We ran phonons at Γ and the response to a field (r²SCAN+rVV10) on CuPt-ordered GaAs₀.₅P₀.₅ and found that its static permittivity, as AMSET was given it is 12.2 and its polar phonon's effective energy is 43 meV. We ran r²SCAN's bands fitted to HSE06's (with spin-orbit coupling) on defect chalcopyrite ZnIn₂Te₄ and found that its band gap of the bands used, in HSE06 with spin-orbit coupling is 1.41 eV. We ran r²SCAN on the (001) surface of PbSc2S4 (Pnma) and found that its surface energy is 0.53 J/m2. We ran r²SCAN on CaZn2As2 (P-3m1) (temperature: 600, carriers: electrons, doping: 19) and found that its mobility of electrons at 600 K by AMSET along the second-best axis is 146 cm²/(V s), its share of polar phonons in the pure crystal's scattering of electrons at 600 K is 90 %, its rate at which polar phonons scatter electrons in the pure crystal at 600 K is 79.0 per ps, its mobility with 10¹⁹ electrons per cm³ at 600 K by AMSET is 83 cm²/(V s), its conductivity with 10¹⁹ electrons per cm³ at 600 K by AMSET is 133 S/cm and its peak power factor with electrons at 600 K by AMSET along the best axis is 32.7 μW/(cm K²). When CdInAsS (P3m1, trigonal) is calculated with HSE06, the calculated least direct gap is 1.01 eV. When Y₆IrCd₅ (Immm, orthorhombic) is calculated with r²SCAN, the bulk modulus is 69 GPa. When TaNb₁₂Al₃ (Pmmm, orthorhombic) is calculated with r²SCAN, the bulk modulus is 170 GPa. When TiO₂ (P2₁/m, monoclinic) is calculated with r²SCAN, the shear modulus is 73 GPa and the Young's modulus is 192 GPa. When TiO2 (phase not stated) is measured, the shear modulus is 110 GPa (typical, dense ceramic) and the Young's modulus is 290 GPa (ceramic). We ran r²SCAN on Lu₂NS (P6₃/mmc, hexagonal) and found that its shear modulus is 100 GPa and its Young's modulus is 242 GPa. We ran r²SCAN with independent particles and HSE06's gap, at long wavelengths on β-MgMoO4 (C2/m) and found that its long-wave birefringence by independent particles is 0.030 and its long-wave refractive index by independent particles is 1.91. Experimentally, MgMoO4 (C2/m) has a refractive index of 1.84 (powder, at 589 nm, greatest principal value, grain immersion in white light). We ran r²SCAN+rVV10 on LiZn₃GaS₅ (P1, triclinic) and found that its density is 3.69 g/cm³, its energy above competing phases is 9 meV/atom and its cohesive energy is 3.56 eV/atom. We ran r²SCAN on an Y₃Bi₂Te(001) slab (I4/mmm, tetragonal) and found that its surface energy is 0.53 J/m2. When Sc₅SiTe₄ (I4/m, tetragonal) is calculated with r²SCAN+rVV10, the density is 5.18 g/cm³, the energy above competing phases is 21 meV/atom, the cohesive energy is 4.83 eV/atom and the states at Fermi level is 0.43 per eV per atom. We ran r²SCAN on MgTi₄Co₅ (P4/mmm, tetragonal) (remark: the magnetic order is undecided) and found that its largest atomic moment is 1.40 μB, its magnetisation is 0.28 T, its size of the spin polarisation at Fermi level is 52 % and its lead of parallel spins over the best other order is 2 meV per magnetic atom. When Pb6S5 (C2/m) is calculated with HSE06, the calculated band gap is 0.00 eV. When HfSe₂S (P2₁/m, monoclinic) is calculated with r²SCAN+rVV10, the free path beyond which half of the heat is carried at 300 K by the Boltzmann equation in r2SCAN is 5.5 nm, the mean lattice thermal conductivity with one isotope of each element at 300 K by the Boltzmann equation in r2SCAN is 2.05 W/(m K), the share of the heat-carrying phonons' scattering that is by four-phonon collisions at 300 K by the Boltzmann equation in r2SCAN is 23.0 % and the lattice thermal conductivity in its best direction at 300 K by the Boltzmann equation in r2SCAN is 3.65 W/(m K). We ran HSE06 on Tl₂Ag₂HfTe₄ (C222, orthorhombic) and found that its energy of formation is -0.52 eV/atom. When LaHg₂ (P6/mmm, hexagonal) is calculated with r²SCAN (remark: the magnetic order is undecided), the net moment is 0.00 μB/atom. When VOF2 (I4cm) is calculated with PBE0, the energy of formation is -3.01 eV/atom. When ordered Ta₀.₅Nb₀.₅O₂ (I4₁/a, tetragonal) is calculated with r²SCAN, the energy of formation is -2.82 eV/atom. We ran r²SCAN on MnFe₄B₂P (I4/mcm, tetragonal) and found that its shear modulus is 121 GPa and its Young's modulus is 301 GPa. We ran the Boltzmann equation for a metal (on r²SCAN's electron-phonon coupling, with PBEsol's spin-orbit correction) on Hf₆ON₂ (P3̄1m, trigonal) (spin-orbit: if heavy) and found that its phonon-limited resistivity at 300 K is 45.56 μΩ cm, its phonon-limited resistivity at 300 K along the best direction in r2SCAN, with any correction for spin-orbit coupling is 30.38 μΩ cm, its ratio of the highest to the lowest resistivity by direction in r2SCAN, with any correction for spin-orbit coupling is 2.00, its mean free path of electrons at 300 K in r2SCAN, with any correction for spin-orbit coupling is 4.6 nm, its Drude lifetime of the electrons at 300 K in r2SCAN, with any correction for spin-orbit coupling is 10.0 fs and its resistivity at 300 K of a square wire 8 nm wide in r2SCAN, with any correction for spin-orbit coupling is 41.1 μΩ cm. When chalcopyrite ZnSiAs₂ (I4̄2d, tetragonal) is calculated with full matrix elements in PBEsol, on HSE06's bands, the electron mobility from full matrix elements is 470 cm²/(V s). When Be₂Si₂As₃P (C2, monoclinic) is calculated with HSE06, on the structure from r²SCAN+rVV10, of the electrons alone, at long wavelengths, the birefringence in HSE06 is 0.029 and the refractive index in HSE06 is 3.018.